Calculated properties

We ran GGA-PBE on Ge<sub>2</sub>Si<sub>7</sub>C (Cm) and found that its density of states within about 0.4 eV of the Fermi level is 0.060 states/eV per atom. When CSi3 (P-4m2) is calculated with GGA-PBE, the density of states within about 0.4 eV of the Fermi level is 0.146 states/eV per atom. When the Pt<sub>Ir</sub> defect in Ir-Sn compound IrSn<sub>2</sub> (Fm-3m) (25% Pt) is calculated with GGA-PBE (remark: doubtful), the density of states within about 0.4 eV of the Fermi level is 0.334 states/eV per atom. When the Al<sub>Pb</sub> defect in In-Sn-Pb compound In<sub>4</sub>Sn<sub>3</sub>Pb (I-42m) (1 in 4) is calculated with r²SCAN+rVV10, the density of states within about 0.4 eV of the Fermi level is 0.529 states/eV per atom. We ran GGA-PBEsol on the N<sub>C</sub> defect (next to 4 Si) in WSiC<sub>2</sub> (P3m1) (1 in 16) and found that its density of states within about 0.4 eV of the Fermi level is 0.350 states/eV per atom. We ran GGA-PBEsol on Pb<sub>4</sub>C<sub>3</sub>Ge (P-4m2) (remark: doubtful) and found that its density of states within about 0.4 eV of the Fermi level is 0.203 states/eV per atom. When Pt<sub>4</sub>S<sub>2</sub>SbSe<sub>5</sub> (P3m1) (far pair) is calculated with GGA-PBE, the density of states within about 0.4 eV of the Fermi level is 0.266 states/eV per atom. We ran GGA-PBEsol on a neutral N vacancy (next to 2 In and 4 Ti) in Ti3InN4 (Pm-3m) (32-atom cell) and found that its density of states within about 0.4 eV of the Fermi level is 0.455 states/eV per atom. When ordered Zr<sub>0.5</sub>Ti<sub>0.5</sub>Si<sub>2</sub> (Pmmn) is calculated with LDA (VWN), the density of states within about 0.4 eV of the Fermi level is 0.263 states/eV per atom. When the Nb<sub>Hf</sub> defect (next to 4 Se and 2 Te) in ordered HfTe<sub>0.5</sub>Se<sub>1.5</sub> (P-3m1) (12.5% Nb) is calculated with PBE+D3(BJ), the density of states within about 0.4 eV of the Fermi level is 0.258 states/eV per atom. We ran GGA-PBEsol on a neutral Sr vacancy in SrAlGe (P-6m2) (24-atom cell) and found that its density of states within about 0.4 eV of the Fermi level is 0.269 states/eV per atom. We ran GGA-PBE on the neutral Y<sub>i</sub> defect in yttrium bismuth oxide Y<sub>2</sub>BiO<sub>2</sub> (I4/mmm) (25-atom cell) and found that its density of states within about 0.4 eV of the Fermi level is 0.191 states/eV per atom. We ran GGA-PBE on the neutral Va<sub>Si</sub> defect (site 1 of 4) in ordered PtGe<sub>0.375</sub>Si<sub>0.625</sub> (Pm) (32-atom cell) and found that its density of states within about 0.4 eV of the Fermi level is 0.266 states/eV per atom. We ran r²SCAN on the Al<sub>Si</sub> defect (site 1 of 4) in ordered Ge<sub>0.5</sub>Si<sub>2</sub>Sn<sub>0.5</sub>C<sub>2</sub> (Cm) (1 in 12) and found that its density of states within about 0.4 eV of the Fermi level is 0.046 states/eV per atom. When the I<sub>S</sub> defect (next to 3 Sb) in SbNbS<sub>4</sub> (P-6m2) (1 in 16) is calculated with PBE+D3(BJ), the density of states within about 0.4 eV of the Fermi level is 0.559 states/eV per atom. We ran AM05 on Nb and found that its density of states within about 0.4 eV of the Fermi level is 1.316 states/eV per atom. When Ta substituting for W in hP12-WB2 (P63/mmc) (25% Ta) is calculated with rSCAN (remark: doubtful: the average over energy may be far from the value at the Fermi level itself, and can even change the other way), the density of states within about 0.4 eV of the Fermi level is 0.262 states/eV per atom. When the neutral Va<sub>La</sub> defect (site 2 of 2) in La-Al compound La<sub>3</sub>Al<sub>11</sub> (C2/m) (28-atom cell) is calculated with r²SCAN+D3(BJ), the density of states within about 0.4 eV of the Fermi level is 0.342 states/eV per atom. When the Zr<sub>Ti</sub> defect in WTiCN (P3m1) (25% Zr) is calculated with LDA, the density of states within about 0.4 eV of the Fermi level is 0.469 states/eV per atom and the largest spin moment on one atom is 0.000 μB. We ran LDA on the Mg-Ga compound MgGa<sub>3</sub> (P6<sub>3</sub>/mmc) (remark: doubtful) and found that its density of states within about 0.4 eV of the Fermi level is 0.430 states/eV per atom. Experimentally, MnPtSb (F-43m) has an ordered moment of 4.02 μB (for Mn, XMCD sum rules). We ran GGA-PBEsol on MnPtSb (F-43m) and found that its density of states within about 0.4 eV of the Fermi level is 0.320 states/eV per atom, its spin polarisation near the Fermi level is 58.73 % and its largest spin moment on one atom is 3.938 μB. We ran LDA on the Pt-Ni-Cu-Al compound PtNiCuAl<sub>3</sub> (R3m) and found that its density of states within about 0.4 eV of the Fermi level is 0.498 states/eV per atom. We ran GGA-PBE on Y2Pt2SiTe (R3m) and found that its density of states within about 0.4 eV of the Fermi level is 0.092 states/eV per atom. When the Ti-Ta-Ni-Al compound TiTaNi<sub>2</sub>Al<sub>4</sub> (Pmm2) is calculated with GGA-PBE, the density of states within about 0.4 eV of the Fermi level is 0.771 states/eV per atom. As measured, RuSrO3 (perovskite, Pnma) has an ordered moment of 1.4 μB (for Ru, neutron diffraction). We ran SCAN on tetragonal RuSrO<sub>3</sub> (I4/mcm) and found that its density of states within about 0.4 eV of the Fermi level is 0.284 states/eV per atom, its spin polarisation near the Fermi level is -85.02 % and its largest spin moment on one atom is 1.414 μB. We ran GGA-PBEsol on the neutral Hf<sub>Zr</sub> defect in ordered Hf<sub>0.5</sub>Zr<sub>0.5</sub> (P-6m2) (36-atom cell) and found that its density of states within about 0.4 eV of the Fermi level is 0.978 states/eV per atom. When a neutral Mg vacancy in half-Heusler MgAuSn (F-43m) (24-atom cell) is calculated with GGA-PBE (remark: doubtful), the density of states within about 0.4 eV of the Fermi level is 0.379 states/eV per atom. We ran r²SCAN on the hafnium zirconium titanium nitride HfZr<sub>2</sub>Ti<sub>3</sub>N<sub>6</sub> (C2/m) and found that its density of states within about 0.4 eV of the Fermi level is 0.421 states/eV per atom. We ran GGA-PBE on WNbS<sub>2</sub>Se<sub>2</sub> (P-6m2) and found that its density of states within about 0.4 eV of the Fermi level is 0.394 states/eV per atom. We ran GGA-PBE on the neutral Va<sub>Br</sub> defect in Cs<sub>4</sub>PBr (R-3m) (24-atom cell) and found that its density of states within about 0.4 eV of the Fermi level is 0.332 states/eV per atom. When the Br<sub>Se</sub> defect in a sheet of NbSSe (25% Br) is calculated with RPBE, the density of states within about 0.4 eV of the Fermi level is 0.529 states/eV per atom. When the B<sub>N</sub> defect (site 2 of 2) in β-Nb<sub>2</sub>N (16.7% B) is calculated with LDA, the density of states within about 0.4 eV of the Fermi level is 0.405 states/eV per atom.